Within HSE, the (11-20) surface of KZnSb (P-6m2) (9.0 Å film) is found to have an ionization energy of 3.9 eV.
HfTi3O8 (Immm) was studied in HSE, where its energy of mixing from TiO2 and HfO2 in the P42/mnm structure equals 21.76 meV/atom.
hexagonal ZrNi2Sn (P6_3/mmc) was studied in r²SCAN+rVV10, where its density of states within about 0.2 eV of the Fermi level equals 0.645 states/eV per atom.
Within r²SCAN, a neutral Al monovacancy (V_Al) in tetragonal Ti3Cu2Al (P4/mmm) (24-atom cell, chemical potentials of the pure elements) is found to have a defect formation energy of 3.5 eV.
tetragonal Y3ScAg2(110) (P4/mmm) (5.0-Å-thick slab) was studied in r²SCAN, where its density of states within about 0.2 eV of the Fermi level equals 1.166 states/eV per atom.
A two-dimensional structure of 2H-CdI2 (thickness 1 layer) was studied in rev-vdW-DF2, where its electron affinity equals 4.1 eV.
Within HSE, monoclinic Pb7S3Se4 (Cm) is found to have a calculated widest gap near the Fermi level of 0.798 eV and a calculated gap between filled and empty levels of 0.798 eV.
Within DFT-LDA, a neutral N self-interstitial (N_i) in tetragonal Al5N4P (I-4m2) (50-atom cell, chemical potentials of the pure elements) (remark: doubtful: it includes the strain energy of another functional's geometry) is found to have a defect formation energy of -0.9 eV.
Within HISS, monoclinic MgTl2Cl4(100) (C2/m) (11.6-Å-thick slab) is found to have an ionization energy of 7.4 eV.
tetragonal Rb2KPdF6 (I4/m) was studied in r²SCAN+rVV10, where its density of states within about 0.4 eV of the Fermi level equals 0.285 states/eV per atom.
Sc substituting for Zr (site 1 of 2) in Hf3Zr4TaN8 (R-3m) (1 in 8) was studied in HSE, where its density of states within about 0.4 eV of the Fermi level equals 0.269 states/eV per atom.
Within r²SCAN+D3(BJ), a Cl dopant on a Br site (Cl_Br) in orthorhombic TiOBr (Pmmn) (1 out of 8) (remark: doubtful: the average over energy may be far from the value at the Fermi level itself, and can even change the other way) is found to have a density of states within about 0.4 eV of the Fermi level of 0.470 states/eV per atom.
Within GGA-PBEsol, cubic MnPd2In(110) (Fm-3m) (6.7-Å-thick slab) is found to have a density of states within about 0.2 eV of the Fermi level of 0.604 states/eV per atom and a largest spin moment on one atom of 4.145 μB.
The (100) surface of Pd4Au2Cu5 (C2/m) (6.4 Å film) was studied in r²SCAN, where its work function equals 4.8 eV.
A neutral Cu-on-Mn antisite defect (Cu_Mn) in monoclinic MnCu2O5 (C2/m) (32-site supercell) was studied in HSE, where its density of states within about 0.4 eV of the Fermi level equals 0.207 states/eV per atom.
cubic CaPtP (P2_13) was studied in PET-OMat-S (machine-learned potential) (remark: without LO-TO splitting), where its top optical phonon equals 379 cm-1.
A two-dimensional structure of monoclinic ZrBrCl (P2_1/m) (thickness 1 layer) was studied in rVV10, where its calculated band gap equals 0.5 eV.
monoclinic InGa2Al5As8 (Cm) was studied in r²SCAN, where its lattice constant a equals 26.54 Å, its lattice constant b equals 4.050 Å and its lattice constant c equals 7.023 Å.
Within HISS, monoclinic MgCd3Zn2O6 (Pm) is found to have a calculated widest gap near the Fermi level of 2.442 eV and a calculated gap between filled and empty levels of 2.442 eV.
Within HSE, orthorhombic Ba5Ca(010) (Amm2) (8.5-Å-thick slab) is found to have a density of states within about 0.2 eV of the Fermi level of 1.246 states/eV per atom.
Within WC, a Cl dopant on a C site (Cl_C) in tetragonal YC2 (1 out of 16) is found to have a density of states within about 0.4 eV of the Fermi level of 0.259 states/eV per atom.
Within HSE, a neutral Ti vacancy in Ba3Ti2InO9 (P-3m1) (30-atom cell, from the pure elements) (remark: doubtful: it includes the strain energy of another functional's geometry) is found to have a defect formation energy of 15.0 eV.
Within DFT-LDA, monoclinic KAl2NbO6(001) (C2/c) (11.3-Å-thick slab) is found to have an ionization energy of 6.0 eV.
Within r²SCAN+D4, beta-TeO3(10-10) (7.2-Å-thick slab) is found to have an ionization energy of 8.5 eV.
Within GGA-PBEsol, hexagonal Ba3RuN3(0001) (P6_3/m) (5.5-Å-thick slab) is found to have a surface energy of 0.5 J/m2.
A Cr dopant on a Fe site (Cr_Fe) in tetragonal FeRh2S4 (I4_1/amd) (1 out of 4) was studied in DFT-LDA (remark: doubtful: the run may have ended in a false, metastable or unconverged electronic or spin state), where its density of states within about 0.4 eV of the Fermi level equals 0.719 states/eV per atom, its spin polarisation near the Fermi level equals -3.04 %, its net spin moment of the cell equals 0.941 μB and its largest spin moment on one atom equals 0.293 μB.
Within WC, tetragonal ordered Hg0.2Zn0.8Te(100) (I-4m2) (4.4-Å-thick slab) (remark: doubtful: it includes the strain energy of another functional's geometry) is found to have a surface energy of 0.3 J/m2.
Within SCAN, CuAgMnSiS4 (I-4) (remark: doubtful: it includes the strain energy of another functional's geometry) is found to have an energy of formation of -0.7 eV/atom.
Within EV93, trigonal Zr2Sn2S7Se (P3m1) is found to have a calculated widest gap near the Fermi level of 0.951 eV and a calculated gap between filled and empty levels of 0.951 eV.
Within rVV10, a neutral Te-on-Ga antisite defect (Te_Ga) in monoclinic Ga2Te5 (C2/m) (35-site supercell) is found to have a calculated widest gap near the Fermi level of 0.257 eV and a calculated gap between filled and empty levels of 0.000 eV. In the lab, Ga2Te5 (I4/m) shows a smallest direct gap of 1.36 eV (film, optical absorption corrected for scattering).
Within GAM, tetragonal MgGa2 (I4/mmm) is found to have an elastic constant C13 of 43.70 GPa, an elastic constant C33 of 76.41 GPa, an elastic constant C44 of 40.59 GPa, a Poisson's ratio (Hill average) of 0.292, a longitudinal speed of sound in a polycrystal of 4.110 km/s and a transverse speed of sound in a polycrystal of 2.228 km/s.
Within HSE, a neutral Ge vacancy in Sn2GeSi (I-42d) (32-atom cell) is found to have a calculated gap between filled and empty levels of 0.000 eV.